ordered ZnSe₀.₅Te₀.₅ [R3m], -1% biaxial strain parallel to (0001)
functional: PBEsol
volume: 24.7 Å³ per atom

SiO₂ [Ima2], +2.25% biaxial strain parallel to (100)
functional: PBEsol
volume: 18.5 Å³ per atom
experiment: unstrained SiO2 (P3121): volume = 12.62 Å³/atom (diffraction)

ordered Mg₀.₄Zn₀.₆O [Imm2], ε_[100] = +2%, uniaxial
functional: MACE-MPA-0 (machine-learned potential)
volume: 12.4 Å³ per atom

HfZrTi2W8 [P3m1], +2.4% biaxial strain in the (0001) plane
functional: PBE
volume: 18.5 Å³ per atom